{"compound": "As2 Ge1 Ni3 Sc3", "space_group": "No. 189", "method": "r2SCAN meta-GGA", "cell volume per atom [Å³ per atom]": 15}
{"compound": "Tl2HgBe2F8", "space_group": "R-3m", "method": "r2SCAN+rVV10", "cell volume per atom [Å³ per atom]": 14}
{"compound": "Cu1 K1 Mo1 S4", "space_group": "No. 82", "method": "r2SCAN+rVV10", "cell volume per atom [Å³ per atom]": 24}
{"compound": "B1 Cs1 Na2 O3", "space_group": "No. 59", "method": "DFT (PBE)", "cell volume per atom [Å³ per atom]": 21}
{"compound": "Ag1 Cl1 Hg1 Te1", "space_group": "No. 129", "method": "r2SCAN+rVV10", "cell volume per atom [Å³ per atom]": 30}
{"compound": "Cs5 Gd1 S4", "space_group": "No. 82", "method": "DFT (PBE)", "cell volume per atom [Å³ per atom]": 43}
{"compound": "SnSiS3", "space_group": "P21/c", "method": "DFT (PBE)", "cell volume per atom [Å³ per atom]": 26}
{"compound": "Al1 La3", "space_group": "No. 123", "method": "DFT (PBE)", "cell volume per atom [Å³ per atom]": 32}
{"compound": "Al1 Lu1 O6 W1", "space_group": "No. 149", "method": "HSE06 hybrid DFT", "cell volume per atom [Å³ per atom]": 11}
{"compound": "Ac1 Na1 O6 Ti2", "space_group": "No. 225", "method": "r2SCAN meta-GGA", "cell volume per atom [Å³ per atom]": 12}
{"compound": "As6 La1 Mg6 Na3", "space_group": "No. 148", "method": "r2SCAN meta-GGA", "cell volume per atom [Å³ per atom]": 23}
{"compound": "Br2 Cs1 Lu1 Se1", "space_group": "No. 62", "method": "r2SCAN+rVV10", "cell volume per atom [Å³ per atom]": 33}
{"compound": "Be1 Cs2 O4 Si1", "space_group": "No. 36", "method": "r2SCAN+rVV10", "cell volume per atom [Å³ per atom]": 16}
{"compound": "As2 Si1", "space_group": "No. 164", "method": "r2SCAN+rVV10", "cell volume per atom [Å³ per atom]": 22, "expt.": "As2 Si1 (Pa-3): volume = 18.21 Å³/atom (diffraction)"}
{"compound": "Rb4CoO2F3", "space_group": "Cmmm", "method": "r2SCAN meta-GGA", "cell volume per atom [Å³ per atom]": 24}
{"compound": "Ca1 N2 Si1", "space_group": "No. 19", "method": "HSE06 hybrid DFT", "cell volume per atom [Å³ per atom]": 12, "expt.": "Ca1 N2 Si1 (Pbca): volume = 12.11 Å³/atom (150 K, diffraction)"}
{"compound": "Ba1 I4 Sr1", "space_group": "No. 74", "method": "r2SCAN+rVV10", "cell volume per atom [Å³ per atom]": 52}
{"compound": "F5 Pa1", "space_group": "No. 97", "method": "r2SCAN+rVV10", "cell volume per atom [Å³ per atom]": 11}
{"compound": "Be1 Ge1 Li2 O4", "space_group": "No. 82", "method": "r2SCAN+rVV10", "cell volume per atom [Å³ per atom]": 9}
{"compound": "As6 Ti5", "space_group": "No. 162", "method": "r2SCAN meta-GGA", "cell volume per atom [Å³ per atom]": 19}
{"compound": "BaCu2Sn2", "space_group": "P4/nmm", "method": "r2SCAN meta-GGA", "cell volume per atom [Å³ per atom]": 24}
{"compound": "Cu1 Fe1 Sb1", "space_group": "No. 129", "method": "r2SCAN meta-GGA", "cell volume per atom [Å³ per atom]": 16}
{"compound": "B1 Cs1 Sb2 Se5", "space_group": "No. 2", "method": "r2SCAN+rVV10", "cell volume per atom [Å³ per atom]": 32}
{"compound": "Cl6 Ni1 Pd1", "space_group": "No. 148", "method": "r2SCAN+rVV10", "cell volume per atom [Å³ per atom]": 20}
{"compound": "HfOsBe", "space_group": "P-62m", "method": "r2SCAN meta-GGA", "cell volume per atom [Å³ per atom]": 15}
{"compound": "K2AgCuO4", "space_group": "Pmmm", "method": "r2SCAN+rVV10", "cell volume per atom [Å³ per atom]": 15}
{"compound": "TaWC", "space_group": "P21212", "system": "no spin", "method": "r2SCAN meta-GGA", "cell volume per atom [Å³ per atom]": 13}
{"compound": "Cs2CuBi", "space_group": "Cmcm", "method": "HSEsol", "cell volume per atom [Å³ per atom]": 41}
{"compound": "B1 La1 O5 Ti1", "space_group": "No. 144", "method": "r2SCAN meta-GGA", "cell volume per atom [Å³ per atom]": 12}
{"compound": "PbCd(SeO4)2", "space_group": "P321", "method": "r2SCAN meta-GGA", "cell volume per atom [Å³ per atom]": 16}
{"compound": "Ga2 Ge1 Hg1 P4", "space_group": "No. 121", "method": "r2SCAN meta-GGA", "cell volume per atom [Å³ per atom]": 21}
{"compound": "N6 Na3 O2 Sc1", "space_group": "No. 166", "method": "r2SCANh", "cell volume per atom [Å³ per atom]": 12}